Simulation summary

DFT (LDA) predicts that rock-salt ZrC (Fm-3m) has an isotropic shear modulus of 177 GPa, an effective isotropic Young modulus Y of 428 GPa, an effective isotropic Poisson ratio of 0.212, an elastic stiffness coefficient c11 of 523 GPa, an elastic stiffness coefficient c12 of 110 GPa and an elastic stiffness coefficient c13 of 110 GPa. Experiment gives it a shear modulus of 170 GPa (cubic, 293 K, polycrystal average from single-crystal data), a Young's modulus of 400 GPa (298 K), a Poisson's ratio of 0.2 (single crystal, 298 K), a C11 of 470 GPa (roughly, at room temperature, from phonon dispersion curves) and a C12 of 98.7 GPa (single crystal, 298 K, carbon-deficient, ZrC0.89 to ZrC0.94). DFT (LDA) gives PtGd (Pnma) a length of lattice vector a of 6.958 Å, a unit-cell edge length b of 4.435 Å and a unit cell dimension c of 5.504 Å. As measured, it has a = 7.088, b = 4.499, c = 5.591 Å (polycrystal, diffraction, on the paper's own axes). r²SCAN with independent particles and HSE06's gap predicts that zinc-blende ZnS (F-43m) (on the r2SCAN structure) has an electronic contribution to the dielectric constant of 5.22. As measured, ZnS (F-43m) has an electronic permittivity of 5.13. RPA predicts that CaCl2-type CaBr2 (r2SCAN+rVV10 optimized structure) has a heat of formation of -2.32 eV per atom. In experiments on CaBr2 (Pnnm), the formation enthalpy is -682.8 kJ/mol, or -2.359 eV/atom. revPBE predicts that Bi2Ge3O9 (P63/m) has an isotropic shear modulus of 23.4 GPa, an effective isotropic Young modulus Y of 53.1 GPa, an effective isotropic Poisson ratio of 0.136, an elastic stiffness coefficient c11 of 67.5 GPa, an elastic stiffness coefficient c12 of 1.3 GPa and an elastic stiffness coefficient c13 of 9.5 GPa. BLYP gives Fe4Bi2O9 (Pbam) a Fe spin moment of 3.60 Bohr magnetons and an O spin moment of 0.20 Bohr magnetons. As measured, it has an ordered moment of 3.52 μB (single crystal, for Fe, 15 K, single-crystal neutron diffraction). BEEF-vdW predicts that AgCs2SbCl6 double perovskite has a length of lattice vector a of 10.991 Å. As measured, AgCs2SbCl6 (Fm-3m) has a = 10.701 Å (powder X-ray diffraction). BEEF-vdW gives type-I clathrate K4Si23 a V/N of 20.5 A^3/atom. When it is measured, the volume is 20.24 Å³/atom (diffraction). HSE06, corrected for spin-orbit coupling predicts that SnP2S6 (R3) has a computed band gap of 2.27 eV. Measurements on it find a band gap of 2.3 eV (layered rhombohedral R3, single crystal, UV-Vis-NIR transmission). HSE06+D3 predicts that Mo2BC (Cmcm) has an isotropic shear modulus of 233 GPa, an effective isotropic Young modulus Y of 580 GPa, an effective isotropic Poisson ratio of 0.245, an elastic stiffness coefficient c11 of 646 GPa, an elastic stiffness coefficient c12 of 234 GPa and an elastic stiffness coefficient c13 of 250 GPa. In experiments on Mo2BC (Cmcm), the Young's modulus is 460 GPa (orthorhombic). MS2 gives ZnBi2B2O7 (Pba2) an elastic stiffness coefficient c33 of 178 GPa, an elastic stiffness coefficient c44 of 56.9 GPa and an elastic stiffness coefficient c66 of 47.3 GPa. r²SCAN0 gives Cr2NiO4 (Fd-3m) a B0 of 211 GPa. In the lab, Cr2NiO4 (I41/amd) shows a bulk modulus of 183 GPa (powder, 300 K, synchrotron XRD in helium-loaded diamond-anvil cell). vdW-DF-cx predicts that ScPrO3 (Pnma) has a length of lattice vector a of 5.791 Å, a unit-cell edge length b of 8.014 Å and a unit cell dimension c of 5.593 Å. Measurements on it find a = 5.78, b = 8.025, c = 5.608 Å (diffraction, on the paper's own axes). B3LYP gives Pb5Ge3O11 (P3) a V/N of 18.5 A^3/atom. In experiments on Pb5Ge3O11 (P3), the volume is 16.76 Å³/atom (diffraction). B3LYP gives rock-salt CrN (Fm-3m) an elastic stiffness coefficient c33 of 568 GPa, an elastic stiffness coefficient c44 of 173 GPa and an elastic stiffness coefficient c66 of 173 GPa. rev-vdW-DF2 predicts that HgCr2Se4 (Fd-3m) has a length of lattice vector a of 10.818 Å. Measurements on it find a = 10.743 Å (spinel). BLYP gives haydeeite (Cu3MgO6H6Cl2) a Cu spin moment of 0.60 Bohr magnetons. PET-OMat (a learned potential that was trained on PBE), at its own relaxed structure and not DFT's gives InBr (Cmcm) a heat of formation of -0.70 eV per atom. In the lab, it shows a formation enthalpy of -41.9 kcal/mol (298 K). DFT-PBE predicts that L12-ordered IrMn3 has a length of lattice vector a of 3.686 Å. As measured, IrMn3 (Pm-3m) has a = 3.78 Å (L12 (AuCu3 type)). r²SCAN0 predicts that chalcopyrite SnZnSb2 has a computed band gap of 1.35 eV. Experimentally, it has a band gap of 0.4 eV. vdW-DF-cx predicts that covellite CuS (P63/mmc) (remark: without LO-TO splitting) has a highest Γ-point phonon frequency of 438 cm^-1. When CuS (P63/mmc) is measured, the highest zone-centre phonon is 475 cm⁻¹ (film, Raman spectroscopy). DFT-r2SCAN gives orthorhombic CrB a V/N of 8.3 A^3/atom. When it is measured, the volume is 8.55 Å³/atom (diffraction). DFT (LDA) gives AgCs2F4 (Cmce) an Ag spin moment of 0.00 Bohr magnetons. rVV10 gives NaLiHSiB3O8 (P21/c) a V/N of 10.0 A^3/atom. In the lab, it shows a volume of 9.90 Å³/atom (298 K, diffraction).